Calculated properties

## SrIr2As2 in I4/mmm
BLYP results
average volume per atom: 21.9 Å^3/atom

## Hg2Zn4TeSSe4 in C2
Stillinger-Weber (force field) results
average volume per atom: 24.9 Å^3/atom

## Ba2CaWO6 in C2/m
CHGNet 0.3.0 (machine-learned potential) results
average volume per atom: 15.5 Å^3/atom
experimental value: Ba2CaWO6 (I4/m): volume = 14.76 Å³/atom (diffraction)

## AuIn2 in Fm-3m
SOGGA11 results
average volume per atom: 24.0 Å^3/atom
experimental value: volume = 22.91 Å³/atom (diffraction)

## WMoSi3C5 in R3m
PET-OMat-S (machine-learned potential) results
average volume per atom: 11.4 Å^3/atom

## Mg2SSe in R-3m, -2% biaxial strain in the (0001) plane
BEEF-vdW results
average volume per atom: 18.9 Å^3/atom

## Ge2Si in Fm-3m
HISS results
average volume per atom: 19.1 Å^3/atom

## ZnTe in F-43m, at 2 GPa
Stillinger-Weber (force field) results
average volume per atom: 27.4 Å^3/atom
experimental value: ZnTe (F-43m) at ambient pressure: volume = 28.22 Å³/atom (diffraction)

## Cd5S4Se in Cm, +3% uniaxial strain along [010]
HSE06 results
average volume per atom: 26.4 Å^3/atom

## ScSbSe in I4/mmm
SevenNet-0 (machine-learned potential) results
average volume per atom: 23.0 Å^3/atom

## Ta5Ag in P2/m
r2SCAN results
average volume per atom: 17.8 Å^3/atom

## CuRh3Al4 in Pmmm
HSE06 results
average volume per atom: 13.2 Å^3/atom